Simulation summary

DFT-PBEsol gives the (11-20) surface of CdHgS2 (R3m) (4.1 Å film) an electron affinity of 4.1 eV.

HSE06@PBE gives a two-dimensional crystal of BiSbSeTe2 (#12) (layer count 1) an ionization energy of 5.3 eV.

DFT-PBE gives the LaSeBr (010) surface (#62) (d_slab = 9.0 Å) a surface energy of 0.1 J/m2.

HSE06@PBE predicts that a two-dimensional crystal of Bi2Te3 has an electron affinity of 4.1 eV.

SevenNet-0 (machine-learned potential) predicts that YScTaNbO8 (P2) has an energy of formation of -3.2 eV/atom.

PBE+D3(BJ) gives a two-dimensional crystal of Hf3S5Te (#146) (layer count 1) (remark: doubtful) an electron affinity of 4.9 eV.

MACE-MPA-0 (machine-learned potential) predicts that Mg2SiGeO6 (R3) has a shear modulus (Hill average) of 105.6 GPa, a Young's modulus (Hill average) of 263.9 GPa, a highest zone-centre vibration of the computed cell of 712.5 cm⁻¹, an energy of mixing from MgGeO3 and MgSiO3 in the R-3 structure of 3.116 meV/atom, a Poisson's ratio (Hill average) of 0.250 and a longitudinal speed of sound in a polycrystal of 8.613 km/s.

vdW-DF-cx predicts that the t-HfO2 (100) surface (d_slab = 5.3 Å) has an ionization energy of 4.5 eV.

DFT-PBEsol gives HoS (#225) a computed band gap of 0.0 eV.

DFT (LDA) gives the InI (010) surface (#63) (d_slab = 6.2 Å) a surface energy of 0.2 J/m2.

DFT-PBEsol predicts that a (110) thin film of Ni (~9 Å thick) has a computed band gap of 0.0 eV.

HSE03 predicts that the (110) surface of SrB6 (Pm-3m) (14.8 Å film) has a computed band gap of 0.0 eV. Experiment gives bulk SrB6 (cubic hexaboride (CaB6 type), Pm-3m) a band gap of 1.0 eV (20 K, ARPES).

DFT-PBEsol predicts that a tin-for-germanium substitution in antifluorite Mg2Ge (#225) (site fraction 1/16) has a substitution energy of 0.4 eV.

r2SCAN+rVV10 predicts that the WSiC2 (11-20) surface (#156) (d_slab = 6.2 Å) has a density of states within about 0.2 eV of the Fermi level of 0.254 states/eV per atom.

rev-vdW-DF2 gives YLuB4C4 (#83) a density of states within about 0.4 eV of the Fermi level of 0.165 states/eV per atom.

DFT (LDA) predicts that a tellurium-for-antimony substitution (site 2 of 5) in In2Ga4PSb5 (#6) (site fraction 1/10) (remark: doubtful: it includes the strain energy of another functional's geometry) has a substitution energy of 0.1 eV.

HSE06@PBE gives the alpha-cristobalite SiO2 (100) surface (d_slab = 7.6 Å) an ionization energy of 9.4 eV. Experiment gives SiO2 (amorphous) an ionisation energy of 9.4 eV.

rev-vdW-DF2 gives α-SnSe (#62) a lattice constant a of 11.71 Å, a lattice constant b of 4.210 Å, a lattice constant c of 4.420 Å, a density of 6.024 g/cm³, a mean distance to the nearest neighbour of 2.771 Å and a mean distance from Se to its 3 nearest neighbours of 2.818 Å. Measurements on SnSe (Pnma) find a = 11.5, b = 4.15, c = 4.44 Å (orthorhombic GeS-type layered (gamma phase), ceramic, 300 K, Pnma setting, powder XRD, on the paper's own axes) and a density of 6.18 g/cm³ (orthorhombic).

DFT (LDA) predicts that the α-Na2MgPb (10-10) surface (d_slab = 8.9 Å) has a work function of 2.9 eV.

DFT (r2SCAN) gives rock salt TaC (#225) a volume of 11 Å³/atom. When it is measured, the volume is 11.04 Å³/atom (diffraction).

PET-OMat-S (machine-learned potential) gives neutral bismuth on the palladium site in tetragonal Bi2Pd (27-atom supercell, Pd-rich conditions) (remark: doubtful: it includes the strain energy of another functional's geometry) a defect formation energy of 2.9 eV.

DFT-PBEsol predicts that the In3P2As (11-20) surface (#156) (d_slab = 8.4 Å) has an ionization energy of 5.1 eV.

PBE+D4 predicts that neutral interstitial lanthanum in anti-Th3P4-type La4Sb3 (28-atom supercell, La-rich conditions) (remark: doubtful: it includes the strain energy of another functional's geometry) has a defect formation energy of 2.5 eV.

PET-MAD-S 1.6 (machine-learned potential) predicts that AuAgI2 (R3m) has an energy of formation of -0.2 eV/atom.

DFT-PBE predicts that the Sc5InN6 (010) surface (#12) (d_slab = 14.5 Å) has a mean distance to the nearest neighbour of 2.168 Å, a distance between the film's outermost nuclei of 12.81 Å and a shortest distance between two atoms of 2.121 Å.

HSE06@PBE predicts that the InAlPAs (11-20) surface (#156) (d_slab = 8.2 Å) has a computed smallest direct gap of 2.143 eV.

HSE06@PBE gives GeSi5 (P3m1) a computed smallest direct gap of 2.012 eV.

r2SCAN+D3(BJ)-ATM gives the (110) surface of Sc3Y2N5 (I4/mmm) (9.4 Å film) an electron affinity of 2.8 eV.

DFT-PBEsol predicts that a neutral Al vacancy (site 1 of 4) in Al6As3SbP2 (Cm) (36-atom cell) has a mean outward shift of the defect site's first shell of neighbours of 0.000 Å and a largest shift of a host atom of 0.771 Å.

DFT (r2SCAN) gives Fe substituting for Mn in rutile MnF2 (P42/mnm) (1 in 8) a lattice constant a of 4.842 Å, a lattice constant c of 3.297 Å, a mean distance from the doped site to its 6 nearest neighbours of 2.083 Å and a change in volume per atom of -1.038 %.

DFT-PBEsol gives Ge5C (#119) a lattice constant a of 3.747 Å and a lattice constant c of 16.15 Å.

MACE-MPA-0 (machine-learned potential) gives the (111) surface of Co (Fm-3m) (10.0 Å film) a surface energy of 2.3 J/m2. In the lab, Co (Fm-3m) shows a mean surface energy of 1.95 J/m² (solid-vapour, near melting point).